Computed values

HSE06@PBE predicts that Ba2ZrSnO6 (P4/mmm) has a theoretical largest Eg near the Fermi energy of 5.388 eV and a theoretical gap between the highest occupied and lowest unoccupied levels of 5.388 eV. In experiments on BaZr0.5Sn0.5O3 (alloy, Pm-3m), the band gap is 4.2 eV (UV-vis diffuse reflectance at room temperature).